{"compound": "CaF2-type cobalt disilicide", "system": "P = 1.5 GPa", "method": "r2SCAN", "density of states within about 0.2 eV of the Fermi energy [states/eV per atom]": 0.318, "Fermi-surface average of vF [10⁵ m/s]": 7.957, "melting point [K]": 1924, "expt.": "CoSi2 (Fm-3m) at ambient pressure: melting point = 1599 K"}
{"compound": "PtPbCSn", "space_group": "P3m1", "method": "PBEsol", "density of states within about 0.2 eV of the Fermi energy [states/eV per atom]": 0.514}
{"compound": "ordered Hf0.2Zr0.8N", "space_group": "R-3m", "system": "[0001] axis strained uniaxially by +3%", "method": "WC", "density of states within about 0.2 eV of the Fermi energy [states/eV per atom]": 0.339}
{"compound": "Sr5Zn4Al", "space_group": "P4/mmm", "method": "PBE", "density of states within about 0.2 eV of the Fermi energy [states/eV per atom]": 0.663}
{"compound": "lanthanum cobaltite", "space_group": "Imma", "method": "WC", "density of states within about 0.2 eV of the Fermi energy [states/eV per atom]": 0.726, "spin polarization near the Fermi level [%]": -64.45, "maximum local spin moment [μB]": 1.052}
{"compound": "L10 iron platinum", "space_group": "P4/mmm", "system": "-0.5% (001) biaxial strain", "method": "PBE", "density of states within about 0.2 eV of the Fermi energy [states/eV per atom]": 0.655, "Fermi-surface average of vF [10⁵ m/s]": 5.169, "spin polarization near the Fermi level [%]": -39.81, "maximum local spin moment [μB]": 2.912, "strain energy Es [meV atom⁻¹]": 0.600, "direction-averaged in-plane stress σip (positive for tension) [GPa]": -1.494, "expt.": "FePt (P4/mmm): ordered moment = 2.8 μB (for Fe, by neutron diffraction, on a bulk sample)"}
{"compound": "YGa3", "space_group": "Pm-3m", "method": "PBEsol", "density of states within about 0.2 eV of the Fermi energy [states/eV per atom]": 0.401, "Hill-averaged shear modulus GH [GPa]": 44.96, "Young's modulus (Voigt–Reuss–Hill average) [GPa]": 112.9, "C11 [GPa]": 135.4, "C12 [GPa]": 47.66, "C44 [GPa]": 45.72}
{"compound": "Sc2CoNiO6", "space_group": "P4mm", "method": "PBEsol", "density of states within about 0.2 eV of the Fermi energy [states/eV per atom]": 0.354, "spin polarization near the Fermi level [%]": -43.76, "maximum local spin moment [μB]": 0.528}
{"compound": "TaHfC2", "space_group": "R-3m", "system": "on the lattice of TaNbC2", "method": "TPSS", "density of states within about 0.2 eV of the Fermi energy [states/eV per atom]": 0.258, "Fermi-surface average of vF [10⁵ m/s]": 7.870}
{"compound": "titanium aluminide", "space_group": "P-6m2", "method": "PBEsol", "density of states within about 0.2 eV of the Fermi energy [states/eV per atom]": 1.258, "Fermi-surface average of vF [10⁵ m/s]": 2.985}
{"compound": "hcp thulium", "space_group": "P6_3/mmc", "method": "LDA", "remark": "doubtful: the result may have an error that comes from the set-up or the analysis", "density of states within about 0.2 eV of the Fermi energy [states/eV per atom]": 10.41, "Fermi-surface average of vF [10⁵ m/s]": 0.353, "spin polarization near the Fermi level [%]": -91.65}
{"compound": "CoAuRuAl", "space_group": "Pmmm", "system": "at 9 GPa", "method": "PBEsol", "density of states within about 0.2 eV of the Fermi energy [states/eV per atom]": 1.069, "Fermi-surface average of vF [10⁵ m/s]": 2.334, "spin polarization near the Fermi level [%]": -52.28, "maximum local spin moment [μB]": 1.612}
{"compound": "EuNi2As2", "space_group": "I4/mmm", "system": "+1.6% (001) biaxial strain", "method": "PBE", "remark": "doubtful", "density of states within about 0.2 eV of the Fermi energy [states/eV per atom]": 0.967, "spin polarization near the Fermi level [%]": 50.05}
{"compound": "V6AlIn", "space_group": "Pm-3", "method": "PBE", "density of states within about 0.2 eV of the Fermi energy [states/eV per atom]": 1.668, "spin polarization near the Fermi level [%]": -15.43, "maximum local spin moment [μB]": 0.311}
{"compound": "CaFeCoP2", "space_group": "I-4m2", "system": "cell parameters taken from CaFeCoAs2", "method": "PBEsol", "density of states within about 0.2 eV of the Fermi energy [states/eV per atom]": 0.672}
{"compound": "Ag2AuCl3", "space_group": "P-3m1", "method": "PBE", "remark": "doubtful", "density of states within about 0.2 eV of the Fermi energy [states/eV per atom]": 0.034}
{"compound": "HfTa3Si4", "space_group": "Pmmm", "system": "P = 5 GPa", "method": "PBEsol", "density of states within about 0.2 eV of the Fermi energy [states/eV per atom]": 0.396}
{"compound": "NbMoSe3Te", "space_group": "P3m1", "method": "r2SCAN+rVV10", "density of states within about 0.2 eV of the Fermi energy [states/eV per atom]": 0.532}
{"compound": "ZrTe2", "space_group": "P-3m1", "system": "+1.5% biaxial strain in the (0001) plane", "method": "PBE+D3(BJ)", "density of states within about 0.2 eV of the Fermi energy [states/eV per atom]": 0.319, "Fermi-surface average of vF [10⁵ m/s]": 4.937, "strain energy Es [meV atom⁻¹]": 3.305, "direction-averaged in-plane stress σip (positive for tension) [GPa]": 1.217}
{"compound": "VWS2Se2", "space_group": "P3m1", "method": "PBE+D3(BJ)", "density of states within about 0.2 eV of the Fermi energy [states/eV per atom]": 0.275, "spin polarization near the Fermi level [%]": -38.37, "maximum local spin moment [μB]": 0.733}
{"compound": "Ti3SSe5", "system": "2D sheet", "method": "LDA", "density of states within about 0.2 eV of the Fermi energy [states/eV per atom]": 0.292}
{"compound": "manganese distannide", "space_group": "I4/mcm", "method": "revPBE", "density of states within about 0.2 eV of the Fermi energy [states/eV per atom]": 0.556, "spin polarization near the Fermi level [%]": -18.61, "maximum local spin moment [μB]": 2.442, "expt.": "ordered moment = 2.33 μB (for Mn)"}
{"compound": "V2Se5", "space_group": "I4/mmm", "method": "LDA", "density of states within about 0.2 eV of the Fermi energy [states/eV per atom]": 0.788}
{"compound": "SrSn2Sb2", "space_group": "P-3m1", "system": "cell parameters taken from SrZn2Sb2", "method": "r2SCAN", "density of states within about 0.2 eV of the Fermi energy [states/eV per atom]": 0.339}